{"formula": "B-tantalum(V) oxide (001)", "sg": "C2/c", "case": "5.4 Å thin film", "xc": "HSE06@PBE", "electron affinity χ [eV]": 4.16, "experiment": "Ta2O5 (phase not stated): electron affinity 3.3 eV"}
{"formula": "TiPtSi₂", "case": "slab cut parallel to the (010) plane, thickness: approx. 13 Å, indexing: ordered cell, substitution: Pd for outermost Pt", "xc": "DFT (LDA)", "work function φ [eV]": 4.79}
{"formula": "SrPtAs (112̄0)", "sg": "P6₃/mmc", "case": "10.7 Å thin film", "xc": "DFT-PBE", "E_surf [J m-2]": 0.84}
{"formula": "spinel hafnium(IV) nitride", "case": "neutral hafnium interstitial, supercell size: 28 atoms", "xc": "DFT-PBEsol", "calculated energy gap between occupied and unoccupied states [eV]": 0.000}
{"formula": "high-temperature clinoenstatite (MgSiO3)", "sg": "C2/c", "case": "(001) surface, 7.4 Å film", "xc": "PBE+D3", "calculated energy band gap [eV]": 3.08, "experiment": "bulk MgSiO3 (enstatite, Pbca): band gap 8.8 eV (300 K, normal-incidence specular reflectance)"}
{"formula": "TaAsP", "sg": "C2/m", "case": "neutral phosphorus-on-arsenic antisite defect, supercell size: 36 atoms", "xc": "DFT-r2SCAN", "near-Fermi-level density of states (DOS, window half-width ≈ 0.4 eV) [states/eV per atom]": 0.114}
{"formula": "InAlO3", "sg": "C2/m", "xc": "MACE-MPA-0 (machine-learned potential)", "average volume per atom [Å^3/atom]": 11.2}
{"formula": "Sn3SiGe4", "sg": "P-43m", "xc": "DFT-PBE", "crystallographic density Dx [g cm⁻³]": 5.044, "mean nearest-neighbour distance [Å]": 2.555, "lattice parameter a [Å]": 6.056, "average distance d_avg from Si to the 4 nearest atoms [Å]": 2.485, "average distance d_avg from Sn to the 4 nearest atoms [Å]": 2.671}
{"formula": "HZO (100)", "sg": "P2₁", "case": "15.1 Å thin film", "xc": "DFT-PBEsol", "ionization energy [eV]": 7.10}
{"formula": "Hf3ZrN4", "sg": "I4/mmm", "case": "C substituting for N (next to 5 Hf and 1 Zr), 25% C", "xc": "DFT-r2SCAN", "near-Fermi-level density of states (DOS, window half-width ≈ 0.4 eV) [states/eV per atom]": 0.251}
{"formula": "LaAl2Ge2", "sg": "P-3m1", "xc": "vdW-DF-C09", "average volume per atom [Å^3/atom]": 22.4, "experiment": "volume 22.43 Å³/atom (diffraction)"}
{"formula": "NaPt₃B", "sg": "P6/mmm", "case": "neutral sodium monovacancy (14-fold site), supercell size: 30 atoms", "xc": "DFT-PBEsol", "near-Fermi-level density of states (DOS, window half-width ≈ 0.4 eV) [states/eV per atom]": 0.297}
{"formula": "Lu3InAl4O12", "sg": "R3", "xc": "SevenNet-l3i5 (machine-learned potential)", "bulk modulus B [GPa]": 154}
{"formula": "Si₆ON₇", "sg": "P1", "case": "distant dopant pair", "xc": "HSE06@PBE", "calculated width of the largest electronic gap close to EF [eV]": 4.280, "calculated energy gap between occupied and unoccupied states [eV]": 4.280}
{"formula": "chalcopyrite ZGP (110)", "sg": "I4̄2d", "case": "5.8 Å thin film", "xc": "r²SCAN+D3(BJ)", "electron affinity χ [eV]": 5.17, "experiment": "ZnGeP2 (I-42d): electron affinity 3.58 eV"}
{"formula": "β-tin(IV) nitride (0001)", "case": "3.5 Å thin film", "xc": "PBE+D3", "calculated energy band gap [eV]": 1.16, "experiment": "bulk Sn3N4 (γ, spinel, Fd-3m): band gap 1.55 eV"}
{"formula": "Fe₂SSe", "sg": "P4mm", "case": "ultrathin sheet, 5-layer stack", "xc": "DFT (LDA)", "remark": "doubtful", "near-Fermi-level density of states (DOS, window half-width ≈ 0.2 eV) [states/eV per atom]": 0.625}
{"formula": "SnZr₃O₄F₆", "sg": "Fm3̄m", "xc": "DFT-PBEsol", "directional harmonic mean hole mass ⟨1/mh*⟩⁻¹ [m0]": 0.817}
{"formula": "W3MoS4Te4", "sg": "Pm", "xc": "GW (G₀W₀@PBE)", "calculated energy band gap [eV]": 0.85}
{"formula": "cubic BaZrO3", "sg": "Pm-3m", "case": "N substituting for O, 4.17% N", "xc": "DFT-PBEsol", "lattice parameter a [Å]": 4.196, "⟨d⟩ from the doped site to its 2 NNs [Å]": 2.112, "volume change per atom [%]": 0.370}
{"formula": "Ti₃CN₂ (010)", "sg": "Cmmm", "case": "6.4 Å thin film", "xc": "DFT-r2SCAN", "work function φ [eV]": 3.28}
{"formula": "MgZn₃O₄ (010)", "sg": "Amm2", "case": "3.9 Å thin film", "xc": "DFT-PBEsol", "E_surf [J m-2]": 2.86}
{"formula": "Ga2TeSe", "sg": "P3m1", "case": "sheet, 3 layers", "xc": "PBE+D3", "calculated energy band gap [eV]": 0.60, "experiment": "GaTe0.5Se0.5 (alloy, monoclinic, C2/m): band gap 1.8 eV (nanostructure, photoluminescence)"}
{"formula": "NbTiO₄ (100)", "sg": "Cmmm", "case": "10.0 Å thin film", "xc": "DFT-PBE", "E_surf [J m-2]": 0.77}